First-principles data

Task: estimate the r2SCAN meta-GGA result for the CV₂(01-13) surface in P-3m1.
Answer: surface formation energy 3.04 J m⁻²

Task: estimate the Boltzmann equation in PET-MAD, on a structure that the potential relaxed and DFT didn't result for CaO₆Pt₃ in Cmmm (temperature: 300).
Answer: Tr(κ_L)/3 at 300 K (BTE, ML interatomic potential) 44.55 W/(m·K), highest principal lattice thermal conductivity at 300 K from the Peierls–Boltzmann equation with a machine-learned force field 53.83 W/(m·K), smallest principal value of the MLIP-based BTE lattice thermal conductivity tensor at 300 K 34.22 W/(m·K), MLIP-based Boltzmann-transport lattice thermal conductivity anisotropy (highest/lowest direction) at 300 K 1.57, orientation-averaged phonon thermal conductivity at 300 K excluding phonon-isotope scattering (BTE with MLIP force constants) 45.19 W/(m·K) and average fractional linewidth Γ/ω at T = 300 K from the phonon BTE with an ML potential 0.61 %

Task: estimate the AMSET without the carriers' screening of phonons (r2SCAN's bands fitted to HSE06's, with spin-orbit coupling) result for AlGaTe₄Tl₂ in I-42m (temperature: 600, bands: hse06, carriers: electrons, doping: 19).
Answer: AMSET thermopower at n = 10¹⁹ cm⁻³ and T = 600 K -348 uV/K, peak n-type thermoelectric power factor S²σ at 600 K from AMSET 7.8 μW/(cm K²), n-type PF_max at 600 K (AMSET, best axis) 12.2 μW/(cm K²), best-to-worst-axis S²σ ratio at 600 K from AMSET, at the electron concentration that maximizes the best-axis S²σ 2.2 and maximum figure of merit zT under electron doping at 600 K using an assumed lattice thermal conductivity 0.31

Task: estimate the r2SCAN meta-GGA result for B₂BaHfO₆ in R-3.
Answer: total magnetic moment per atom 0.00 μB/atom

Task: estimate the r2SCAN meta-GGA result for pyrochlore Bi₂O₇Pt₂.
Answer: mean atomic volume 12.9 Å³ per atom
In experiments on Bi2O7Pt2 (Fd-3m), the volume is 12.68 Å³/atom (diffraction).

Task: estimate the r2SCAN meta-GGA result for the (310) surface of HfGeO4 in I41/amd.
Answer: surface formation energy 1.25 J m⁻²

Q: What does AMSET (r2SCAN's bands fitted to HSE06's, with spin-orbit coupling) give for BePo in P6₃mc (temperature: 300, bands: hse06, carriers: holes, doping: 19)?
A: The p-type carrier mobility at 300 K computed with AMSET is 1289 cm² V⁻¹ s⁻¹, the AMSET-calculated p-type mobility at 300 K along the axis with the second-highest mobility is 1726 cm² V⁻¹ s⁻¹, the relative contribution of polar optical phonons to hole scattering in the pure crystal at 300 K is 73 %, the polar optical phonon scattering rate of holes in the pure crystal at 300 K is 4.3 per ps, the hole mobility at p = 10¹⁹ cm⁻³ and 300 K (AMSET) is 226 cm² V⁻¹ s⁻¹ and the hole conductivity σ_p from AMSET (10¹⁹ holes/cm³, 300 K) is 362 S/cm.

Q: What does r2SCAN meta-GGA give for HfMgN₃Ta in P-6m2?
A: The r2SCAN resistivity of a square wire of width 8 nm at 300 K is 70.8 μΩ-cm.

Task: estimate the r2SCAN+rVV10 result for rhombohedral AlNdO₃.
Answer: G-modulus 128 GPa and elastic modulus 320 GPa

Task: estimate the r2SCAN meta-GGA result for CaMgMn₂O₄ in Pc.
Answer: total magnetic moment per atom 0.00 μB/atom

Q: What does r2SCAN+DMFT at 600 K with a fixed double counting, paramagnetic, with an assumed rate for phonons give for Al₂Ga₂Mn in Pn-3m (double counting: fixed, bands: r2scan, kelvin: 600) (remark: with mostly assumed scattering)?
A: The DMFT resistivity at 600 K is 80 μΩ-cm.

Q: What does MPB, on r2SCAN with the gap of HSE06 give for Li2Be2S3 in R-3m?
A: The minimum wavelength for anomalous GVD in a waveguide is 689 nm.

Q: What does r2SCAN meta-GGA give for Al₆ScY in P4/mmm (spin-orbit: if heavy)?
A: The ρ_ph(300 K) along the best-conducting direction (r2SCAN, SOC-corrected where applicable) is 7.64 μΩ-cm, the r2SCAN electrical resistivity anisotropy ratio (max/min, including any SOC correction) is 1.04, the phonon-limited resistivity at 77 K from the Ziman formula (r2SCAN, including any spin-orbit correction) is 0.69 μΩ-cm, the phonon-limited TCR at 300 K (r2SCAN, including any SOC correction) is 0.398 % per K, the r2SCAN Drude scattering time τ of electrons at 300 K, including any SOC correction is 18.7 fs and the ħω_p (r2SCAN, incl. any SOC correction) is 5.82 eV.

Task: estimate the r2SCAN meta-GGA result for LiLa2AuO6 in P21/c.
Answer: mean atomic volume 12.5 Å³ per atom

Task: estimate the r2SCAN meta-GGA result for AsFeLi in P4/nmm.
Answer: maximum on-site magnetic moment 2.82 μB, μ_0M_s 0.00 T, absolute spin polarisation at the Fermi level 0.00 % and ferromagnetic stabilization energy relative to the lowest competing magnetic order -124.4 meV per magnetic atom

Task: estimate the HSE06 hybrid DFT result for GePb₂SnTe₄ in P1.
Answer: total magnetic moment per atom 0.00 μB/atom